Simulation summary

SrCa2SnO [P4/mmm] / vdW-DF-cx / V/N: 24 Å^3/atom
B1 PbTe, +2.25% strain applied along the [110] axis / DFT-LDA / V/N: 33 Å^3/atom [measured: unstrained PbTe (Fm-3m): volume = 33.60 Å³/atom (diffraction)]
NaInS2 [R-3m] / PET-OMAD-S (machine-learned potential) / V/N: 21 Å^3/atom [measured: volume = 20.76 Å³/atom (diffraction)]
9R-BaRuO3 [R-3m], -1.2% strain applied along the [11-20] axis / DFT (PBEsol) / V/N: 13 Å^3/atom [measured: unstrained BaRuO3 (R-3m): volume = 13.78 Å³/atom (diffraction)]
Pb4SnS4Se [R-3m] / PET-MAD-S 1.6 (machine-learned potential) / V/N: 27 Å^3/atom
scheelite-type HfSiO4 [I41/a] / DFT (PBEsol) / V/N: 10 Å^3/atom [measured: HfSiO4 (I41/amd): volume = 10.73 Å³/atom (diffraction)]
hexagonal IrCuAl2 [P-6m2] / MACE-MPA-0 (machine-learned potential) / V/N: 14 Å^3/atom
orthorhombic Mg2NiO3 [Immm], -1% strain applied along the [100] axis / OFR2 / V/N: 9 Å^3/atom
orthorhombic Zr5Ir [Cmmm] / HSE06 hybrid DFT / V/N: 21 Å^3/atom
tetragonal CsLiWO4 [I-4] / DFT (PBEsol) / V/N: 20 Å^3/atom
tetragonal CaInPd2 [P4/mmm] / HSE06 hybrid DFT / V/N: 19 Å^3/atom
orthorhombic Ta4Pt [Fmmm] / r2SCAN+rVV10 / V/N: 17 Å^3/atom
orthorhombic VWO5 [Amm2] / DFT (PBEsol) / V/N: 12 Å^3/atom
hexagonal FeNiSb [P-62m] / DFT (PBEsol) (remark: not the ground state) / V/N: 15 Å^3/atom
MnFe2Si [Fm-3m], -1.5% uniaxial strain along [001] / r2SCAN meta-GGA / V/N: 11 Å^3/atom [measured: unstrained MnFe2Si (Fm-3m): volume = 10.92 Å³/atom (diffraction)]
rhombohedral NaLaIn2Cl6 [R3] / r2SCAN+rVV10 / V/N: 30 Å^3/atom